Simulation summary

DFT (PBEsol) predicts that LiHfRhSi (space group F-43m) has an εs of 26.6.
In the lab, SiO2 (P3121) shows a volume of 12.58 Å³/atom (diffraction). MACE-MPA-0 (machine-learned potential) gives SiO2 (space group P21/c) (remark: doubtful: the cells may differ in a second way, such as a distortion that only some of them made, so their differences needn't come from the stated change) an average volume per atom of 15.6 Å³ per atom.
HSE06 hybrid DFT gives Ga5AlP3As3 (space group P3m1) a computed band gap of 1.78 eV.
HSE06 hybrid DFT predicts that TiRu7 (space group P-6m2) has an average volume per atom of 13.5 Å³ per atom.
r2SCAN meta-GGA gives CsNaCd2As2 (space group P-3m1) a ΔHf of -0.50 eV/atom.
HSE06 hybrid DFT gives CaAg3Ga2 (space group Cmmm) (+2% isotropic strain within the (001) plane) a D(E) averaged from about 0.2 eV below to about 0.2 eV above EF of 0.289 states/eV per atom and a half-trace of the in-plane stress tensor (compression negative) of 2.358 GPa.
HSE12s predicts that Cs2PbCl2At2 (space group I4/mmm) (pressure: 6 GPa) has a lowest optical phonon frequency at Γ (imaginary shown as negative) of 22.89 cm^-1.
DFT (PBEsol) predicts that KAgSe (space group P4/nmm) (+5.4% shear deformation between [001] and [110]) has an elastic strain energy of 2.911 meV/atom and a shear stress of 0.694 GPa.
As measured, unstrained MoTe2 (P63/mmc) has a smallest direct gap of 1.03 eV (room-temperature photoluminescence). RS-DDH gives 2H-MoTe2 (space group P63/mmc) (+1% uniaxial strain parallel to [11-20]) a computed lowest direct band-gap energy E_dir of 1.249 eV.
revTPSS gives SrMg6Al2 (space group P4/mmm) an average volume per atom of 24.2 Å³ per atom.
r2SCAN meta-GGA predicts that Ta2WSi2 (space group P4/mbm) has a ΔHf of -0.45 eV/atom.
In the lab, unstrained ScSbNi2O6 (trigonal corundum-related Ni3TeO6 type, R3) shows an ordered moment of 1.87 μB (for Ni, 1.7 K, neutron powder diffraction). vdW-DF2 predicts that ScSbNi2O6 (space group R3) (-1% isotropic strain within the (11-20) plane) (remark: not the ground state) has a largest local spin magnetic moment μ_spin of 1.581 μ_B.